First-principles data

crystal & symmetry & system & method & remark & result & experiment \\
\hline
Y2Si2O7 & P2_1/m, #11 & substitutional Sn impurity at the Y site, 1 in 8 & optB88-vdW & - & M_tot per cell 1 Bohr magnetons; largest single-site spin moment (m_max) 0.407 Bohr magnetons & - \\
In3Ni7 & C2/m, #12 & (010) surface, 3.8 Å film & BLYP & doubtful: it includes the strain energy of another functional's geometry & surface energy 0.91 J/m^2 & - \\
Ag2HgSiSeTe3 & Cm & (010) surface, 13.1 Å film & HSE06 hybrid DFT & - & average nearest-neighbour interatomic distance 2.512 angstrom; film thickness (nucleus to nucleus) 13.09 angstrom; shortest nearest-neighbor distance 2.263 angstrom & - \\
Ti2RhC & R-3m & N substituting for C, 1 in 7 & r2SCAN meta-GGA & - & substitutional energy -2.03 eV & - \\
YCa6Se8 & I4/mmm, #139 & substitutional Ta impurity at the Ca site, 1 in 12 & HSE06 hybrid DFT & - & electronic density of states near the Fermi level (within about 0.4 eV) 0.203 states/eV per atom & - \\
HfTi5N6 & P4/mmm & neutral Hf-on-Ti antisite (site 2 of 3), 48-atom cell & r2SCAN meta-GGA & - & average outward movement of the atoms coordinating the defect site 0.036 angstrom; largest atomic shift in the host crystal 0.054 angstrom & - \\
Al3AgY4 & - & (110) thin film, about 10 Å thick, with Ga for the outermost Al & HSE06 hybrid DFT & - & E_vac − E_F 3.30 eV & - \\
hexagonal WSi2 & P6_222, #180 & - & r2SCAN meta-GGA & - & volume per atom 13.4 Å³/atom & WSi2 (I4/mmm): volume 13.48 Å³/atom (diffraction) \\
GdAgSi & P-62m & - & r2SCAN meta-GGA & - & lowest Γ-point phonon frequency excluding acoustic modes (imaginary reported as negative) 83.51 1/cm & - \\
CuO & P42/mmc & - & r2SCAN+rVV10 & - & electronic density of states near the Fermi level (within about 0.4 eV) 0.565 states/eV per atom & - \\
In5CP4 & I4/m, #87 & - & r2SCAN meta-GGA & - & R(589 nm) 39.30 %; n(589 nm) 3.818; absorption index k at 589 nm 1.396; n(193 nm) 1.125; absorption index k at 193 nm 1.736 & - \\
Pt2NbSe3Te3 & Cm, #8 & - & vdW-DF2 & - & electronic density of states near the Fermi level (within about 0.4 eV) 0.551 states/eV per atom & - \\
W4STe7 & P3m1 & - & rVV10 & - & computed HOMO-LUMO energy gap ΔE_HL 0.041 eV & - \\
Mg4Pt2GaGe & - & (11-20) film, about 11 Å thick (on the ordered crystal's own axes), with Hg for the outermost Mg & GGA-PBEsol & - & E_vac − E_F 4.59 eV & - \\
CsBr3 & R-3m & (11-20) surface, 6.4 Å film & r2SCAN meta-GGA & - & conduction band minimum below the vacuum level 4.48 eV & - \\
zircon-type CrLuO4 & - & (110) surface, 9.9 Å film & GGA-PBEsol & - & E_vac − E_F 4.93 eV & - \\
MoW5Ta & Fmm2, #42 & - & GGA-PBEsol & - & lowest Γ-point phonon frequency excluding acoustic modes (imaginary reported as negative) 53.83 1/cm & - \\
PdMnO4 & P-1, #2 & - & HISS & - & computed largest E_g near the Fermi energy 2.153 eV; computed HOMO-LUMO energy gap ΔE_HL 2.153 eV; largest single-site spin moment (m_max) 2.687 Bohr magnetons & - \\
SiP2O7 & P2_1/c, #14 & substitutional Ga impurity at the Si site, 1 in 4 & HSE12s & - & computed largest E_g near the Fermi energy 7.334 eV; computed HOMO-LUMO energy gap ΔE_HL 0.000 eV; M_tot per cell 1 Bohr magnetons; largest single-site spin moment (m_max) 0.113 Bohr magnetons & - \\
SrAg2GaSn & Imm2 & - & r2SCAN meta-GGA & - & ΔE_f -0.35 eV per atom & - \\
Al3AuLa3Si2 & P-62m, #189 & (10-10) surface, 18.7 Å film & GGA-PBEsol & - & electronic density of states near the Fermi level (within about 0.2 eV) 0.512 states/eV per atom & - \\
Ti4MoCu3 & P4/mmm & - & vdW-DF & - & electronic density of states near the Fermi level (within about 0.4 eV) 1.046 states/eV per atom; spin polarization around the Fermi energy 3.31 %; largest single-site spin moment (m_max) 0.735 Bohr magnetons & - \\
Au & Fm-3m & In substituting for Au, 1 in 27 & r2SCAN+SOC & doubtful & electronic density of states near the Fermi level (within about 0.4 eV) 0.326 states/eV per atom & - \\
BiY6Se5 & C2/m, #12 & neutral N at an interstitial site, 36-atom cell & HSE06 hybrid DFT & - & electronic density of states near the Fermi level (within about 0.4 eV) 0.347 states/eV per atom & - \\
In2IrSr & - & (001) thin film, about 8 Å thick & DFT-LDA & doubtful & electronic density of states near the Fermi level (within about 0.2 eV) 0.559 states/eV per atom & - \\
NbRb2Br2I4 & C2/m, #12 & - & BEEF-vdW & doubtful: a missing or small moment may come from starting with too little spin, or none & electronic density of states near the Fermi level (within about 0.2 eV) 1.130 states/eV per atom & - \\
CrW4Ta3 & P4/mmm, #123 & - & HISS & - & electronic density of states near the Fermi level (within about 0.4 eV) 0.478 states/eV per atom & - \\
Zn2Hf3 & P4/mmm, #123 & (110) surface, 9.1 Å film & PET-OMat-S (machine-learned potential) & - & surface energy 1.63 J/m^2 & - \\
NiCo6Ge4 & P3m1, #156 & neutral Co-site vacancy (site 1 of 6), 33-atom cell, from the pure elements & PET-OMat-S (machine-learned potential) & - & formation energy 0.76 eV & - \\
ordered AlAs0.6Sb0.4 & R3m, #160 & neutral As-on-Al antisite (site 5 of 5), 40-atom cell, from the pure elements & optB88-vdW & doubtful: it includes the strain energy of another functional's geometry & formation energy 2.21 eV & - \\
NiRuSc2 & Fm-3m, #225 & substitutional Zr impurity at the Sc site, 1 in 16 & HSE06 hybrid DFT & doubtful: it includes the strain energy of another functional's geometry & substitutional energy 0.09 eV & - \\
Ag3AuY2 & P4mm, #99 & substitutional Sr impurity at the Y site (next to 6 Ag and 4 Au), 1 in 8 & OFR2 & doubtful: it includes the strain energy of another functional's geometry & substitutional energy 0.99 eV & - \\